Calculated properties

At the DFT (r2SCAN) level, Mn3IrSi [P213] (remark: metallic, and in good metals electrons carry most of the heat) shows a bulk over shear modulus of 1.84, a longitudinal sound speed of 5.24 km/s, a transverse sound speed of 2.94 km/s, a mean sound speed of 3.28 km/s, a Debye temperature of 406 K and a minimum lattice thermal conductivity of 1.1 W/(m K). As measured, Mn3IrSi (P213) has a Debye temperature of 450 K (polycrystal, calorimetric, low-temperature heat capacity).
According to DFT (r2SCAN), LaCuMg2S4 [Cmcm] has a bulk over shear modulus of 2.16, a longitudinal sound speed of 5.63 km/s, a transverse sound speed of 3.01 km/s, a mean sound speed of 3.36 km/s, a Debye temperature of 373 K and a minimum lattice thermal conductivity of 0.90 W/(m K).
According to DFT (r2SCAN), YTaPt6 [P4/mmm] (remark: metallic, and in good metals electrons carry most of the heat) has a bulk over shear modulus of 2.20, a longitudinal sound speed of 4.45 km/s, a transverse sound speed of 2.37 km/s, a mean sound speed of 2.65 km/s, a Debye temperature of 310 K and a minimum lattice thermal conductivity of 0.79 W/(m K).
At the DFT (r2SCAN) level, Sr2Cu2SbAs [P-6m2] shows a bulk over shear modulus of 1.46, a longitudinal sound speed of 4.41 km/s, a transverse sound speed of 2.64 km/s, a mean sound speed of 2.92 km/s, a Debye temperature of 301 K and a minimum lattice thermal conductivity of 0.64 W/(m K).
According to DFT (r2SCAN), ZrGe3 [Cmcm] (remark: metallic, and in good metals electrons carry most of the heat) has a bulk over shear modulus of 1.50, a longitudinal sound speed of 5.39 km/s, a transverse sound speed of 3.21 km/s, a mean sound speed of 3.55 km/s, a Debye temperature of 401 K and a minimum lattice thermal conductivity of 0.94 W/(m K).
At the DFT (r2SCAN) level, Hf2Ni2InSb [I-42d] shows a bulk over shear modulus of 1.64, a longitudinal sound speed of 4.83 km/s, a transverse sound speed of 2.80 km/s, a mean sound speed of 3.11 km/s, a Debye temperature of 349 K and a minimum lattice thermal conductivity of 0.82 W/(m K).
At the DFT (r2SCAN) level, V2MoGe6 [C222] (remark: metallic, and in good metals electrons carry most of the heat) shows a bulk over shear modulus of 1.24, a longitudinal sound speed of 6.17 km/s, a transverse sound speed of 3.84 km/s, a mean sound speed of 4.23 km/s, a Debye temperature of 514 K and a minimum lattice thermal conductivity of 1.3 W/(m K).
At the DFT (r2SCAN) level, Tm4RhIn [F-43m] (remark: metallic, and in good metals electrons carry most of the heat) shows a bulk over shear modulus of 1.95, a longitudinal sound speed of 3.47 km/s, a transverse sound speed of 1.92 km/s, a mean sound speed of 2.14 km/s, a Debye temperature of 218 K and a minimum lattice thermal conductivity of 0.48 W/(m K).
According to DFT (r2SCAN), Ti5Sb [Cmmm] (remark: metallic, and in good metals electrons carry most of the heat) has a bulk over shear modulus of 2.17, a longitudinal sound speed of 5.63 km/s, a transverse sound speed of 3.01 km/s, a mean sound speed of 3.36 km/s, a Debye temperature of 383 K and a minimum lattice thermal conductivity of 0.95 W/(m K).
At the DFT (r2SCAN) level, Ca3MgPd3 [Cmcm] (remark: metallic, and in good metals electrons carry most of the heat) shows a bulk over shear modulus of 2.33, a longitudinal sound speed of 4.30 km/s, a transverse sound speed of 2.25 km/s, a mean sound speed of 2.51 km/s, a Debye temperature of 263 K and a minimum lattice thermal conductivity of 0.61 W/(m K).
At the DFT (r2SCAN) level, La2Mg3Zn3Ge3 [P-62m] (remark: metallic, and in good metals electrons carry most of the heat) shows a bulk over shear modulus of 1.20, a longitudinal sound speed of 5.22 km/s, a transverse sound speed of 3.28 km/s, a mean sound speed of 3.61 km/s, a Debye temperature of 391 K and a minimum lattice thermal conductivity of 0.87 W/(m K).
At the DFT (r2SCAN) level, BaPt(SO4)2 [C2/m] shows a bulk over shear modulus of 2.31, a longitudinal sound speed of 3.33 km/s, a transverse sound speed of 1.75 km/s, a mean sound speed of 1.95 km/s, a Debye temperature of 231 K and a minimum lattice thermal conductivity of 0.60 W/(m K).